Calculated properties

Formula  Symmetry  Case  Method  Remark  Result  observed
GaAlSb2  R3m  (11-20) surface, 6.5 Å film  DFT (PBE)  doubtful: it includes the strain energy of another functional's geometry  surface energy 0.55 J/m2  -
Hf3S8Zr  C2/m, no. 12  2D sheet, thickness of 2 layers  vdW-DF-cx  -  electron affinity 5.28 eV  -
cubic zirconium monocarbide  -  (001) surface, 11.7 Å thick layer  DFT (PBEsol)  -  density of states within about 0.2 eV of the Fermi level 0.182 states/eV per atom  -
HfN2Ti  Pmmn, no. 59  (010) surface, 4.4 Å thick layer  DFT (PBE)  -  surface energy 1.50 J/m2  -
layered hexagonal AlN  P63/mmc  -  DFT (PBE)  doubtful: it includes the strain energy of another functional's geometry  energy of formation -1.31 eV/atom  AlN (P63mc): formation enthalpy -318 kJ/mol (298 K, Kubaschewski thermochemical tables)
Bi2O6Sr  P-31m, no. 162  (11-20) surface, 11.1 Å thick layer  hybrid DFT (HSE06)  -  calculated band gap 2.39 eV  bulk Bi2O6Sr (P-31m): optical gap 1.93 eV (diffuse reflectance)
sulphur (S)  Pm-3m, no. 221  -  PBEsol+D3(BJ)  -  density of states within about 0.2 eV of the Fermi level 0.445 states/eV per atom; mean Fermi velocity 15.05 10⁵ m/s  -
As8Au5Pt3Sr8  Amm2, no. 38  -  DFT (PBE)  -  volume 25.0 Å³/atom  -
W4Mo3  I4/mmm  (110) surface, 6.7 Å film  DFT (PBEsol)  -  surface energy 3.50 J/m2  -
ferroelectric orthorhombic zirconium oxide  -  (100) surface, 13.3 Å thick layer  hybrid DFT (HSE06)  -  ionization energy 8.26 eV  -
Hf2N2S  P-3m1, no. 164  Ti_Hf, sublattice concentration 1/12  DFT (r2SCAN)  -  lattice constant a 3.556 Å; lattice constant c 6.387 Å; mean distance from the doped site to its 4 nearest neighbours 1.998 Å; change in volume per atom -0.956 %  -
Sn3Si  P-4m2  -  optB88-vdW  -  volume 32.1 Å³/atom  -
AlAs3Ga2  P3m1, no. 156  (11-20) surface, 4.1 Å thick layer  DFT (PBE)  -  surface energy 0.48 J/m2  -
yttrium orthotantalate (YTaO4)  P2_1/c, no. 14  (001) surface, 11.3 Å thick layer  DFT (PBE)  -  ionization energy 6.11 eV  -
cubic aluminium antimonide  -  (110) surface, 6.5 Å thick layer  DFT (PBE)  doubtful: it includes the strain energy of another functional's geometry  surface energy 0.57 J/m2  -
indium gallium zinc oxide (InGaZnO4)  R3m, no. 160  Ga_Zn^0, 28-atom supercell, referenced to the pure elements  SevenNet-l3i5 (machine-learned potential)  -  defect formation energy -0.39 eV  -
bismuth(III) telluride (Bi2Te3)  R-3m, no. 166  2D sheet, thickness of 3 layers  DFT-LDA  -  calculated smallest direct gap 0.417 eV  bulk Bi2Te3 (R-3m): smallest direct gap 0.18 eV
zirconium titanate (ZrTiO4)  I-4m2, no. 119  (100) surface, 7.8 Å thick layer  hybrid DFT (HSE06)  -  calculated band gap 4.57 eV  bulk ZrTiO4 (alloy, Pbcn): band gap 3.65 eV (diffuse reflectance at room temperature)
antifluorite Rb2Te  Fm-3m  Se substituting for Te, 1 in 8  DFT (r2SCAN)  -  substitution energy -0.09 eV  -
Pb  -  (001) film, about 7 Å thick, with Ge for the outermost Pb  DFT (PBE)  doubtful  density of states within about 0.2 eV of the Fermi level 0.434 states/eV per atom  -
OsP4Ru  P2_1/c, no. 14  -  DFT (PBEsol)  -  mean electron mass 0.73 m_e  -
Bi2Mo3Zr3  R32, no. 155  v_Bi^0, 32 atoms per supercell  DFT (PBE)  -  mean outward shift of the defect site's first shell of neighbours -0.073 Å; largest shift of a host atom 0.523 Å  -
6H-zinc(II) sulfide  -  (10-10) surface, 4.4 Å thick layer  SevenNet-0 (machine-learned potential)  -  surface energy 0.70 J/m2  -
GaInSSe  R3m, no. 160  2D sheet, 1 layer thick  PBE+D3(BJ)  -  energy of formation -0.52 eV/atom  -
Al5Cu2Ni2Pt  P3m1, no. 156  (11-20) surface, 7.9 Å thick layer  DFT (PBE)  doubtful: it includes the strain energy of another functional's geometry  surface energy 1.53 J/m2  -
Hf3Se8Zr  C2/m, no. 12  -  PET-OMat-S+D3(BJ) (machine-learned potential)  -  volume 24.3 Å³/atom  -
C2SiSn  R3m, no. 160  In_Si, sublattice concentration 1/7  DFT (PBE)  -  lattice constant a 3.377 Å; lattice constant c 16.68 Å; mean distance from the doped site to its 4 nearest neighbours 2.255 Å; change in volume per atom 2.765 %  -
AlCdInO4  Imma, no. 74  -  DFT (PBE)  -  density 6.005 g/cm³; mean distance to the nearest neighbour 2.026 Å; lattice constant a 6.095 Å; lattice constant b 6.434 Å; lattice constant c 8.976 Å; mean distance from In to its 6 nearest neighbours 2.190 Å  -
CrTaO4  Cmmm  -  PET-OMat-S (machine-learned potential)  -  lowest optical phonon at the zone centre (negative if imaginary) 43.50 cm⁻¹  -
CuMg2O4Zn  Pm, no. 6  -  DFT (r2SCAN)  -  volume 12.2 Å³/atom  -
Al4AsP3  P-43m, no. 215  Al_P^0, 32 atoms per supercell  DFT (r2SCAN)  -  calculated gap between filled and empty levels 0.383 eV  -
ClLuO3Ti  C2/m, no. 12  -  CHGNet 0.3.0+D3(BJ) (machine-learned potential)  -  volume 14.3 Å³/atom  -